Simulation summary

Crystal, Symmetry, Functional, Average volume per atom [Å³ per atom], measured
breyite (calcium metasilicate), "P1̄, triclinic", r²SCAN, 13, volume = 13.23 Å³/atom (diffraction)